Calculated properties

Ba2CuAs (Fm-3m); HSE06 hybrid DFT; computed band gap: 0.7 eV
Co3Pt (I4/mmm); r2SCAN meta-GGA; net spin moment: 1.6 μ_B/atom
RhCo4 (C2/m); GGA-PBEsol; net spin moment: 1.5 μ_B/atom
tetragonal CdHgS2 (#123), (1+1) SL; GGA-PBEsol; V/N: 20 Å^3/atom
3R-silver aluminate; GGA-PBEsol; V/N: 11 Å^3/atom; vs observed: AgAlO2 (P63/mmc): volume 11.09 Å³/atom (diffraction)
tetragonal Rb2CuAuC4 (#123), (1+1) SL; N12-SX; computed band gap: 2.8 eV
rhombohedral NbMoSe4 (#160), (1+1) SL; r²SCAN+D3(BJ); DOS within ~0.4 eV of EF: 0.390 states/eV per atom
alpha-ZrSi (Pnma); SCAN; DOS within ~0.4 eV of EF: 0.291 states/eV per atom
VWBC (Pmm2), 2 + 2 superlattice; PET-OMat-S (machine-learned potential); V/N: 11 Å^3/atom
trigonal CaMg2S3 (#164); DFT-LDA; conduction-band effective mass: 0.46 m0
trigonal CVMo (#164), (4+4) SL; r2SCAN meta-GGA; DOS within ~0.4 eV of EF: 0.516 states/eV per atom
trigonal LiScS2 (#156); GGA-PBEsol; V/N: 18 Å^3/atom